With DFT-PBE, we obtain for rhombohedral KCrSe2 in #166 (+1.5% biaxial (0001) strain at constant perpendicular cell length) a net magnetic moment μ of 0.75 μ_B/atom. When unstrained KCrSe2 (R-3m) is measured, the saturation moment per atom is 0.6825 μB (in a saturating field, 2 K, vibrating-sample magnetometry).
With DFT-PBEsol, we obtain for trigonal Co3V4Sn4 in #156 (lattice fixed to that of Co3Ni4Sn4) (remark: doubtful: the run may have ended in a false, metastable or unconverged electronic or spin state) a net magnetic moment μ of 0.04 μ_B/atom.
Calculations on rhombohedral Bi2FeAlO6 in #148 ((0001) biaxial strain, ε = +1%) with DFT-PBE yield a net magnetic moment μ of 0.50 μ_B/atom.
With DFT-PBEsol, we obtain for tetragonal MnFePt6 in #123 (+1.5% biaxial (100) strain at constant perpendicular cell length) a net magnetic moment μ of 1.09 μ_B/atom.
Calculations on MnSi in P63/mmc (started as wurtzite) with DFT-PBEsol yield a net magnetic moment μ of 1.01 μ_B/atom. Experiment gives MnSi (cubic B20, P213) a saturation moment per atom of 0.2 μB (single crystal, SQUID magnetometry).
With DFT-r2SCAN, we obtain for cubic PtMnSi in #216 a net magnetic moment μ of 1.16 μ_B/atom. As measured, PtMnSi (orthorhombic TiNiSi-type, Pnma) has a saturation moment per atom of 1 μB (in a saturating field, 2 K, pulsed-field magnetisation up to 600 kOe).
With revPBE, we obtain for a two-dimensional crystal of Ti2Sn2ReSe10 a net magnetic moment μ of 0.00 μ_B/atom.
Calculations on Li2Sr3V4O13 in I4/mmm with PBE+U yield a net magnetic moment μ of 0.09 μ_B/atom.
Calculations on spinel CdCr2S4 in Fd-3m (-0.5% biaxial strain in the (001) plane) with DFT-HSE06 yield a net magnetic moment μ of 0.86 μ_B/atom. In experiments on unstrained CdCr2S4 (spinel, Fd-3m), the saturation moment per atom is 0.86 μB.
Calculations on tetragonal ZrNiSi2 in #123 (lattice fixed to that of TiNiSi2) with revPBE yield a net magnetic moment μ of 0.00 μ_B/atom.
With DFT-r2SCAN, we obtain for rhombohedral CrNbCSi in #160 ((0001) biaxial strain, ε = -0.8%) a net magnetic moment μ of 0.50 μ_B/atom.
With DFT-PBE, we obtain for trigonal Ti2Mo2CN3 in #156 (uniaxial ε_[0001] = -1.5%, ε⊥ = 0) (remark: doubtful) a net magnetic moment μ of 0.15 μ_B/atom.